Calculated properties

1. Al2SrP2 (space group P63/mmc): r2SCAN lattice constant a 3.901 Å, lattice constant c 17.28 Å
2. Sn6Cu5Au (space group R-3), tin-site indium (In_Sn), 1-in-12 replacement: r2SCAN+SOC density of states within about 0.4 eV of the Fermi level 0.310 states/eV per atom
3. Au2PdHf (space group Pmmn), (001) face, film 5.0 angstroms in thickness: HISS (remark: doubtful: it includes the strain energy of another functional's geometry) surface energy 1.36 J/m2
4. Na2O (space group P-3m1): PBEsol lattice constant a 3.648 Å, density 1.833 g/cm³, mean distance to the nearest neighbour 2.289 Å, mean distance from Na to its 3 nearest neighbours 2.289 Å; vs experiment: Na2O (Fm-3m): density = 2.39 g/cm³ (298 K)
5. AuPd4Ca5 (space group P4/mmm): PET-OMAD-S (machine-learned potential) (remark: without LO-TO splitting) highest zone-center phonon frequency 232 cm-1
6. SnAg2MgTe4 (space group I-4), silver-site copper (Cu_Ag) (site 2 of 2), 1-in-8 replacement: r2SCAN lattice constant a 6.468 Å, lattice constant c 12.70 Å, mean distance from the doped site to its 4 nearest neighbours 2.646 Å, change in volume per atom -1.437 %
7. Ni3Ta2 (space group P4/nmm), (100) face, film 6.3 angstroms in thickness: BLYP calculated band gap 0.00 eV
8. HgCd3Te4 (space group P3m1), neutral cadmium vacancy defect (Vac_Cd) (site 3 of 3), supercell size: 32 atoms, reference: pure elements: MACE-MPA-0 (machine-learned potential) formation energy 1.58 eV
9. TaPd (space group P4/nmm), As substituting for Ta, 1 in 16: r2SCAN density of states within about 0.4 eV of the Fermi level 0.491 states/eV per atom
10. Ag4Pt11Ir (space group P4/mmm), middle pair: HSE06 (remark: doubtful: it includes the strain energy of another functional's geometry) interaction energy of the pair (negative for attraction) 0.142 eV
11. AlZn2Mg2 (space group P4/mbm), (100) face, film 9.9 angstroms in thickness: HSEsol density of states within about 0.2 eV of the Fermi level 0.351 states/eV per atom
12. Al4CoY2Ge2 (space group I4/mmm): SevenNet-0 (machine-learned potential) formation energy -0.68 eV/atom
13. In4Ag2PdBa (space group R-3m): r2SCAN lattice constant a 4.686 Å, lattice constant c 31.09 Å
14. Mg2La3Ga9 (space group C2/m): r2SCAN lattice constant a 14.17 Å, lattice constant b 10.03 Å, lattice constant c 4.349 Å
15. VTe2H (space group R3m), atomically thin sheet, 3-layer slab: HSE06+D3 height between the outermost atoms 18.14 Å, mean spacing of the layers 7.233 Å
16. Ni5Pt3 (space group Cmmm), platinum-site gold (Au_Pt) (next to 8 Ni and 4 Pt), 1-in-12 replacement: r2SCAN density of states within about 0.4 eV of the Fermi level 1.083 states/eV per atom, spin polarisation near the Fermi level -67.88 %, net spin moment of the cell 21.46 μB, largest spin moment on one atom 0.939 μB
17. CoTiSi (space group P21/m): PBEsol bulk modulus 196 GPa
18. scheelite-type CaMoO4 (space group I41/a): DSH calculated band gap 6.17 eV; vs experiment: band gap = 4.76 eV (single crystal, optical absorption edge)
19. La3Sb2S (space group P-3m1), (10-10) face, film 11.5 angstroms in thickness: PBEsol density of states within about 0.2 eV of the Fermi level 0.566 states/eV per atom
20. K2NiF4-type distrontium ruthenate, oxygen-site hydrogen (H_O) (next to 1 Ru), 1-in-20 replacement: HSE06 (remark: doubtful: the cells may be in different spin or electronic states, so their differences needn't come from the stated change) density of states within about 0.4 eV of the Fermi level 0.310 states/eV per atom
21. Cr3Si-type SnMo3, tin-site tungsten (W_Sn), 1-in-8 replacement: PBEsol substitution energy 0.67 eV
22. Hf3ScTe8 (space group C2/m), neutral scandium antisite on the hafnium site (Sc_Hf) (site 1 of 2), supercell size: 24 atoms, reference: pure elements: MS-PBEl (remark: doubtful: it includes the strain energy of another functional's geometry) formation energy -0.35 eV
23. TiZr3As4 (space group P3m1): PBEsol formation energy -1.16 eV/atom
24. Sn2Al2Ba (space group P4/nmm), (100) face, film 10.1 angstroms in thickness: TASK work function 3.42 eV